Computed values

crystal; space group; case; method; remark; result; observed
CdGa2SiO6; P-3m1; neutral gallium vacancy defect, 40 atoms/cell; HSE06 hybrid DFT; -; "computed largest gap near E_F 1.277 eV; computed HOMO-LUMO gap 0.000 eV; total magnetization of the cell 3 μB; maximum local spin moment 0.810 μB"; -
bridgmanite (MgSiO3); Pnma; tin substitutional on silicon, dopant: Sn, 25%; TPSS; -; "computed largest gap near E_F 4.501 eV; computed HOMO-LUMO gap 4.501 eV"; undoped MgSiO3 (enstatite, Pbca): band gap = 8.8 eV (300 K, normal-incidence specular reflectance)
FeVO4; I-4m2; tungsten substitutional on vanadium, 1/4 substitution; EV93; -; "computed largest gap near E_F 1.404 eV; computed HOMO-LUMO gap 0.000 eV"; undoped FeVO4 (phase I, P-1): band gap = 2.1 eV
vacancy-ordered double perovskite Cs2TeBr6; Fm-3m; chlorine substitutional on bromine, 1/24 substitution; DD-r2SCANH; -; "computed largest gap near E_F 3.843 eV; computed HOMO-LUMO gap 3.843 eV"; undoped Cs2TeBr6 (Fm-3m): optical gap = 2.2 eV (optical)
Mg2BiAsO6; Cmcm; S substituting for O (4-fold site), 1 in 24; HSE06 hybrid DFT; -; "computed largest gap near E_F 4.116 eV; computed HOMO-LUMO gap 4.116 eV"; -
K4RhO5; I4; iron substitutional on rhodium, 1/4 substitution; r2SCAN meta-GGA; -; "computed largest gap near E_F 0.749 eV; computed HOMO-LUMO gap 0.749 eV"; -
Ca4NiO6; R-3c; selenium substitutional on oxygen, 1/24 substitution; HSE06 hybrid DFT; -; "computed largest gap near E_F 2.057 eV; computed HOMO-LUMO gap 2.057 eV; total magnetization of the cell 2 μB; maximum local spin moment 0.886 μB"; -
In7FeP8; P-4m2; two solute atoms far from each other; HSE06 hybrid DFT; -; "computed largest gap near E_F 0.934 eV; computed HOMO-LUMO gap 0.934 eV; total magnetization of the cell 10 μB; maximum local spin moment 3.848 μB"; -
In2Al3PAs4; P1; neutral phosphorus on the arsenic site (site 2 of 4), 30 atoms/cell; DFT (PBEsol); -; "computed largest gap near E_F 1.022 eV; computed HOMO-LUMO gap 1.022 eV"; -
V2FeNiSn2; I-42d; neutral nickel vacancy defect, 24 atoms/cell; HSE06 hybrid DFT; -; "computed largest gap near E_F 0.500 eV; computed HOMO-LUMO gap 0.500 eV"; -
LiBC2O4F2; Cmcm; nitrogen substitutional on oxygen (site 1 of 2), 1/16 substitution; DD-PBE0; -; "computed largest gap near E_F 7.535 eV; computed HOMO-LUMO gap 7.535 eV; total magnetization of the cell 1 μB; maximum local spin moment 0.683 μB"; -
Cs2LiCrI6; P-3m1; sulfur substitutional on iodine, 1/18 substitution; DD-r2SCANH; doubtful; "computed largest gap near E_F 2.471 eV; computed HOMO-LUMO gap 2.471 eV; total magnetization of the cell 8 μB; maximum local spin moment 3.357 μB"; -
Fe2P2O7; C2/m; Sb substituting for P, 1 in 6; HSE06 hybrid DFT; doubtful: the cells may be in different spin or electronic states, so their differences needn't come from the stated change; "computed largest gap near E_F 0.973 eV; computed HOMO-LUMO gap 0.932 eV"; -
wurtzite GaAs; P63mc; Rh substituting for Ga, 1 in 24; HSE06 hybrid DFT; -; "computed largest gap near E_F 0.617 eV; computed HOMO-LUMO gap 0.617 eV"; undoped GaAs (F-43m): band gap = 1.4 eV (300 K)
MnCN2; R-3m; S substituting for N, 1 in 16; AK13; -; "computed largest gap near E_F 1.890 eV; computed HOMO-LUMO gap 0.000 eV"; undoped MnCN2 (R-3m): band gap = 3.4 eV (powder, 295 K, N K-edge X-ray emission and absorption)
CsBeBr3; C2/m; Te substituting for Br (5-fold site), 1 in 24; DD-RSH-CAM; doubtful; computed largest gap near E_F 3.411 eV; -
Mg4SnSiO8; P3m1; -; GW (G0W0 from r2SCAN); -; "computed largest gap near E_F 5.739 eV; computed HOMO-LUMO gap 5.739 eV"; -
FrLiWO4; I-4; -; HSE06 hybrid DFT; -; "computed largest gap near E_F 5.980 eV; computed HOMO-LUMO gap 5.980 eV"; -
hexagonal YGaO3; P63cm; -; AM05; -; "computed largest gap near E_F 3.121 eV; computed HOMO-LUMO gap 3.121 eV"; -
CaAl2Se4; Cccm; neutral aluminum interstitial, 28 atoms/cell; optB86b-vdW; -; "computed largest gap near E_F 1.744 eV; computed HOMO-LUMO gap 0.000 eV"; -
BaScCuTe3; Cmcm; -; HSE06 hybrid DFT; -; "computed largest gap near E_F 0.887 eV; computed HOMO-LUMO gap 0.887 eV"; -
Cs2NiAs2; C2/c; phosphorus substitutional on arsenic, 1/12 substitution; HSE06 hybrid DFT; -; "computed largest gap near E_F 1.589 eV; computed HOMO-LUMO gap 1.589 eV"; -
AgAsO3; R-3; copper substitutional on silver, 1/8 substitution; r2SCAN0; doubtful; computed largest gap near E_F 2.221 eV; -
CuHg2AlS4; I-4; -; B3PW91; -; "computed largest gap near E_F 1.646 eV; computed HOMO-LUMO gap 1.646 eV"; -